Computed values

With PBEsol, we obtain for anatase-type SnO₂ (remark: without LO-TO splitting) a top zone-centre optical mode of 724 cm^-1. In experiments on SnO2 (rutile, P42/mnm), the highest zone-centre phonon is 779.2 cm⁻¹ (powder, Raman).

Calculations on MoRe3S4Te4 in R3m (+1.5% biaxial strain in the (0001) plane) with PBE yield a N(E) within ~0.4 eV of E_F of 0.266 states/eV per atom, a strain energy of 3.905 meV per atom and a mean in-plane stress (negative in compression) of 1.848 GPa.

With PBE, we obtain for cubic SnZrMg₂O₆ in Fm3̄m (remark: without LO-TO splitting) a top zone-centre optical mode of 875 cm^-1.

With MACE-MPA-0+D3(BJ) (machine-learned potential), we obtain for monoclinic Sc₂YN₃ in C2/m (+1% biaxial strain parallel to (001)) (remark: without LO-TO splitting) a top zone-centre optical mode of 620 cm^-1.

With PBEsol, we obtain for rhombohedral AlVO₃ in R3c (without spin polarization) a N(E) within ~0.4 eV of E_F of 0.973 states/eV per atom.

Calculations on Cs2SnBrClI4 in I4mm with r²SCAN+D3(BJ) yield an electron effective mass of 0.31 m_0.

Calculations on tetragonal HfSi₅N₈ in I4̄ with PBEsol (remark: doubtful) yield an electron effective mass of 0.82 m_0.

With r2SCAN, we obtain for SnSi6C7 in R3m (at 2 GPa) a hole effective mass (harmonic mean over directions) of 0.605 m_0.

With LDA, we obtain for cubic Li₂O in Pn3̄m an electron effective mass of 0.54 m_0.

With PBEsol, we obtain for Zr6FeTe2 in P-62m (-3% uniaxial strain along [1-100]) a computed energy band gap of 0.0 eV.

With r2SCAN, we obtain for cubic AlCr₃N in Pm3̄m a N(E) within ~0.2 eV of E_F of 0.947 states/eV per atom.

With SevenNet-l3i5+D3(BJ) (machine-learned potential), we obtain for trigonal ordered In₀.₇₅Ga₀.₂₅Se₀.₇₅S₀.₂₅ in P3m1 a formation enthalpy of -0.5 eV per atom.